First-principles data

With HSE06@PBE, we obtain for inverse spinel cadmium stannate (Imma) a computed smallest direct gap of 1.709 eV.
Calculations on CdSnO₂ (P2₁/m) with LDA yield a computed smallest direct gap of 0.956 eV.
With HSE06@PBE, we obtain for InGa3Se3S (P3m1) (+1% biaxial strain in the (0001) plane) a computed smallest direct gap of 1.175 eV.
When WMoS2Se2 (alloy, P63/mmc) is measured, the optical gap is 1.74 eV (nanostructure, UV-Vis absorbance). With HSE06@PBE, we obtain for WMoS2Se2 (P3m1) (+1% biaxial strain in the (0001) plane) a computed smallest direct gap of 2.011 eV.
With HSE03, we obtain for 1T-hafnium disulfide a computed smallest direct gap of 2.490 eV.
With mBJ, we obtain for PbBi2SnO6 (R32) a computed smallest direct gap of 1.698 eV.
With PBEsol, we obtain for Sc₃InAl₂N₆ (Amm2) a computed smallest direct gap of 1.430 eV.
Measurements on In0.5Ga0.5As (alloy, F-43m) find a band gap of 0.75 eV. Calculations on ordered In₀.₅Ga₀.₅As (P3m1) with HSE06 yield a computed smallest direct gap of 0.159 eV.
Calculations on a sheet of Zn2PBr (+1.5% uniaxial strain along a shortest lattice vector) with r2SCAN+D3(BJ) yield a computed smallest direct gap of 0.610 eV.
Experiment gives unstrained SiO2 (P42/mnm) an optical gap of 8.75 eV (single crystal, 290 K, optical absorption threshold). Calculations on silica (SiO₂) (C2) (under biaxial strain of -1.5% in the (001) plane) with HSE06@PBE yield a computed smallest direct gap of 7.548 eV.
As measured, unstrained InGaO3 (β-Ga2O3 type, C2/m) has a band gap of 3.3 eV (approximate). Calculations on InGaO3 (Cm) (-2.4% biaxial strain in the (010) plane) with LDA yield a computed smallest direct gap of 1.660 eV.
Calculations on ordered Rb₀.₅K₀.₅Au₃S₂ (Cm) with HSE06@PBE yield a computed smallest direct gap of 2.320 eV.
Experiment gives Si3N4 (P31c) at ambient pressure an optical gap of 5.6 eV (powder, diffuse reflectance edge). With HSE06@PBE, we obtain for alpha-Si3N4 (P31c) (at 1.5 GPa) a computed smallest direct gap of 6.173 eV.
Calculations on BiInSe₂Te (R3m) with PBE+D3(BJ) yield a computed smallest direct gap of 0.473 eV.
Calculations on CsAuAgCl₃ (Ama2) (under biaxial strain of +1.2% in the (001) plane) with r2SCAN+D3(BJ) yield a computed smallest direct gap of 2.412 eV.
Calculations on KScHf₂O₆ (Amm2) with TPSS yield a computed smallest direct gap of 3.832 eV.
Calculations on an isolated sheet of BiSb₃S₆ (under an in-plane biaxial strain of -0.8%) with LDA yield a computed smallest direct gap of 1.013 eV.
Calculations on SnSi₂O₆ (C2) with WC yield a computed smallest direct gap of 3.382 eV.
Calculations on ordered CdSe₀.₅Te₀.₅ (R3m) with PBE0@PBE yield a computed smallest direct gap of 1.604 eV.
Calculations on ordered In₀.₆₂₅Ga₀.₃₇₅Te (C2) with HSE06@PBE yield a computed smallest direct gap of 0.705 eV.
With PBE, we obtain for Pb₄MgSnTe₆ (P3̄m1) (at the lattice parameters of Pb₄CdSnTe₆) a computed smallest direct gap of 0.652 eV.
Calculations on Cu₂CdWO₄ (I4mm) (at 8 GPa) with BLYP yield a computed smallest direct gap of 0.886 eV.
When unstrained LaAlO3 (R-3c) is measured, the band gap is 5.6 eV (single crystal, optical measurement). With PBEsol, we obtain for lanthanum aluminate (LaAlO₃) (I4/mcm) (uniaxial strain ε = +2% along [001]) a computed smallest direct gap of 3.377 eV.
Calculations on cubic silver tantalate (at the lattice parameters of KTaO₃) with GW (G₀W₀@LDA) yield a computed smallest direct gap of 3.832 eV.